Simulation summary

When BiCoLa3 (R-3m) is calculated with DFT (r2SCAN), the lattice constant a is 7.520 Å, the lattice constant c is 9.205 Å, the density is 7.565 g/cm³, the mean distance to the nearest neighbour is 2.878 Å and the mean distance from Co to its 6 nearest neighbours is 2.658 Å. We ran vdW-DF-cx on Sc-site vanadium (site 3 of 3) in B-type Sc2O3 (sublattice concentration 1/12) and found that its net spin moment of the cell is 2 μB and its largest spin moment on one atom is 1.709 μB. We ran DFT (r2SCAN) on Al-site Hg (Hg_Al) (next to 6 Al and 8 Cu) in Al4Cu3Co (P4/mmm) (sublattice concentration 1/16) and found that its density of states within about 0.4 eV of the Fermi level is 0.200 states/eV per atom, its spin polarisation near the Fermi level is 3.35 %, its net spin moment of the cell is 2.669 μB and its largest spin moment on one atom is 0.848 μB. When Si-site Pt (Pt_Si) in SiS2 (P2_1/c) (sublattice concentration 1/12) is calculated with PET-OMat-S+D3(BJ) (machine-learned potential), the substitution energy is 3.5 eV. When Mg-site Hf (Hf_Mg) in MgGeP2 (I-42d) (sublattice concentration 1/8) is calculated with PET-OMat-S (machine-learned potential), the substitution energy is 0.9 eV. When a (001)-oriented surface of Cu4Ag (P4/nmm) (t_film = 17.1 Å) is calculated with hybrid DFT (HSE06) (remark: doubtful), the work function is 4.4 eV. When SrBa5S4O2 (C2/m) is calculated with SevenNet-0 (machine-learned potential), the elastic Debye temperature is 255.5 K. We ran SevenNet-l3i5 (machine-learned potential) on the (001) surface of Ba2CuO4 (I4/mmm) (12.8 Å film) and found that its surface energy is 0.3 J/m². We ran PET-OMAD-S+D3(BJ) (machine-learned potential) on V2SrO6 (C2/m) and found that its volume is 12 Å³ per atom. When V2SrO6 (Pnma) is measured, the volume is 12.49 Å³/atom (diffraction). We ran DFT (r2SCAN) on Li-site Mg (Mg_Li) in layered RhLiO2 (R-3m) (sublattice concentration 1/13) and found that its substitution energy is 0.3 eV. When a neutral S vacancy in MgHg4STe4 (Imm2) (50-atom cell, from the pure elements) is calculated with DFT (r2SCAN), the formation energy is 1.7 eV. We ran HISS on a (010)-oriented surface of CdAg2GeSe3Te (Cm) (t_film = 4.2 Å) and found that its computed band gap is 2.8 eV. We ran hybrid DFT (HSE06) on NiPS (P2_1/c) and found that its computed band gap is 0.0 eV. When PbGaV4 (P4/mmm) is calculated with DFT (r2SCAN), the volume is 15 Å³ per atom. We ran DFT (r2SCAN) on a (100)-oriented surface of Ni4Pd3Co (I4/mmm) (t_film = 9.2 Å) and found that its magnetic moment is 0.8 μB per atom. When Mn-site Co (Co_Mn) in MnInCu2Se4 (I-42m) (sublattice concentration 1/4) is calculated with DFT (LDA) (remark: doubtful: it includes the strain energy of another functional's geometry), the substitution energy is 0.6 eV. We ran PET-OMat-S (machine-learned potential) on a neutral missing Pt atom (v_Pt) in GaPt2Mg (P6_3/mmc) (vs. pure elements, 32 atoms/cell) and found that its formation energy is 1.2 eV. When Au-site Pt (Pt_Au) (next to 2 Au and 10 Cu) in Cu13Au3 (Amm2) (sublattice concentration 1/6) is calculated with PET-OMat-S (machine-learned potential), the substitution energy is -0.4 eV. We ran DFT (r2SCAN) on a (100) film of Sn2NiAuBa (thickness ≈ 9 Å, indices referred to the ordered cell, In substituted for the outermost Sn) and found that its density of states within about 0.2 eV of the Fermi level is 0.575 states/eV per atom. We ran hybrid DFT (HSE06) on a (11-20)-oriented surface of NbHfVC3 (P3m1) (t_film = 7.8 Å) and found that its work function is 3.6 eV. When a (101)-oriented surface of NiPtTa4 (P4/mcc) (t_film = 7.8 Å) is calculated with r2SCAN+rVV10, the work function is 4.5 eV. We ran PBEsol+DMFT on neutral interstitial N (N_i) in VTi3Te8 (R-3m) (calculated in a cell of 24 atoms) and found that its largest lasting moment of a d shell in the paramagnet is 1.674 μB and its largest instantaneous moment of a d shell is 2.380 μB. We ran DFT (r2SCAN) on La3RhAl3Sn2 (P-62m) and found that its formation energy is -0.8 eV per atom. We ran DFT (PBEsol) on Zr2TiNbN4 (P4mm) and found that its elastic constant C33 is 577.1 GPa, its elastic constant C44 is 121.0 GPa, its Poisson's ratio (Hill average) is 0.257, its longitudinal speed of sound in a polycrystal is 8.347 km/s, its transverse speed of sound in a polycrystal is 4.777 km/s and its elastic Debye temperature is 712.2 K.